DFT results

Compound; Space group; System; Theory; Remark; Result; experiment
CsKSnCl₆; F4̄3m; -; DFT-PBE; -; calculated electronic band gap 2.6 eV; -
Ba₂ZrHfO₆; Fm3̄m; -; optB88-vdW; -; calculated electronic band gap 3.4 eV; -
MoSe₂; -; vanadium-on-Mo substitution in a sheet, V doping level: 25%; DFT (LDA); doubtful: the moment doesn't fit the electron count, so bands are partly filled on this k-mesh; "cell spin magnetic moment 0.520 Bohr magnetons; highest spin moment of any atom 0.268 Bohr magnetons"; -
Hf₄ZrTiN₆; Cm; -; SevenNet-l3i5 (machine-learned potential); -; heat of formation -1.8 eV atom⁻¹; -
Li2AgIn2; R3m; neutral Li-on-Ag antisite, 35-atom cell, from the pure elements; DFT-PBE; -; defect formation energy -0.3 eV; -
calcite-type ZnCO₃; -; -; PBEsol+D3(BJ); -; m_e* 0.67 mₑ; -
CdPdO₂; Pmna; -; DFT-r2SCAN; doubtful: it includes the strain energy of another functional's geometry; heat of formation -0.9 eV atom⁻¹; -
(112̄0) rhombohedral NiSe surface; -; 14.8-Å-thick slab; SevenNet-0 (machine-learned potential); -; surface energy γ 0.3 J/m2; -
(101̄0) In₃AlGa₂P₃As₃ surface; P31m; 6.2-Å-thick slab; DFT-PBEsol; doubtful: it includes the strain energy of another functional's geometry; surface energy γ 0.6 J/m2; -
(001) rutile TiO₂ surface; P4₂/mnm; 4.4-Å-thick slab; PBE+U; -; ionization energy 5.3 eV; ionisation energy 7.36 eV (single crystal, (001) face, photoelectron spectroscopy)
Pt₂AuAg; P2/m; Ga-on-Au substitution (Ga_{Au}), Ga doping level: 25%; DFT-PBEsol; -; "lattice parameter a 4.845 Å; cell length b 2.787 Å; lattice parameter c 4.890 Å; average distance from the dopant site to its 12 nearest neighbors 2.782 Å; relative change in volume per atom -0.926 %"; -
WMoS4; Pmma; sheet, 4 layers; PBE0@PBE; -; ionization energy 5.8 eV; -
(001) TiGeO₄ surface; I4₁/a; 7.7-Å-thick slab; LDA+U; -; ionization energy 8.0 eV; -
(112̄0) ordered Ga₀.₅Al₀.₅N surface; P3m1; 7.9-Å-thick slab; DFT-PBE; -; surface energy γ 1.9 J/m2; -
(100) ordered In₀.₆Al₀.₄P surface; I4̄m2; 6.1-Å-thick slab; PET-OMAD-S (machine-learned potential); -; surface energy γ 0.8 J/m2; -
Zn₃In₂Te₆; P3m1; Cd-on-In substitution (Cd_{In}) (4-fold site), on 1 of 6 sublattice sites; PET-OMat-S (machine-learned potential); doubtful: it includes the strain energy of another functional's geometry; substitution energy -0.2 eV; -
Bi₂Te₂Se; R3̄m; 2D sheet, 2L; DFT (LDA); -; ionization energy 5.3 eV; -
(112̄0) InAlO₃ surface; R3c; 7.7-Å-thick slab; MACE-MPA-0 (machine-learned potential); -; surface energy γ 1.2 J/m2; -
Ta₂NbWO₈; Pmmm; -; CHGNet 0.3.0 (machine-learned potential); doubtful: it relaxed to a cell whose proportions differ from the given one's by over 8%; volume per atom 12 Å^3/atom; -
Si₃CSn₂; P3m1; -; DFT-PBEsol; -; density of states N(E) averaged over approximately E_F ± 0.4 eV 0.157 states/eV per atom; -
RbBH4; -; (001) film, about 10 Å thick (on the ordered crystal's own axes), with F for the outermost H; DFT-r2SCAN; -; ionization energy 6.6 eV; -
(112̄0) LiInO₂ surface; R3̄m; 9.5-Å-thick slab; DFT-PBE; -; calculated electronic band gap 1.6 eV; LiInO2 (I41/amd): optical gap 4.0 eV (from a Tauc plot, at an unstated temperature, by diffuse reflectance, on a powder)
AuCu3-type PrPt₃; -; -; PET-OMat-S (machine-learned potential); -; heat of formation -0.8 eV atom⁻¹; -
(110) TiAl surface; Pmmm; 9.5-Å-thick slab; DFT-PBE; doubtful: it includes the strain energy of another functional's geometry; surface energy γ 1.4 J/m2; -
Ni2TlS2; I4/mmm; neutral B interstitial, 25-atom cell; DFT-PBEsol; -; density of states N(E) averaged over approximately E_F ± 0.4 eV 0.750 states/eV per atom; -
ZrSe3; P21/m; sheet, 2 layers; LDA+SOC; -; calculated electronic band gap 0.3 eV; bulk ZrSe3 (P21/m): band gap 1.1 eV (single crystal, 295 K, optical absorption)
CoPt; -; (001) film, about 9 Å thick ({10-10} on the underlying hexagonal axes); PW91; -; magnetic moment per atom 1.2 μB/atom; -
Li₄CaMgSi₂; R3m; neutral Mg vacancy defect (v_{Mg}), vs. pure elements, 32 atoms/cell; SevenNet-0 (machine-learned potential); -; defect formation energy 0.3 eV; -
(100) BaCdPF surface; P4/nmm; 13.1-Å-thick slab; PBE+D3(BJ); -; ionization energy 3.6 eV; -
HfTiSi₂O₈; I4̄m2; neutral Hf on the Si site (Hf_{Si}) (site 2 of 2), periodic cell with 36 atoms; MS2; -; "calculated largest spacing between adjacent energy levels near the Fermi level 2.779 eV; calculated HOMO-LUMO gap 2.779 eV"; -
GaN; -; (101̄0) slab, thickness ≈ 8 Å; TPSS; -; calculated minimum direct band gap 1.685 eV; -
Mo₃S₄Se₂; Cm; -; PBE+D3(BJ); -; "hole effective mass (harmonic mean over directions) 0.759 mₑ; G_VRH 42.86 GPa; E_VRH 103.7 GPa; polycrystalline Poisson's ratio ν (Hill average) 0.210"; -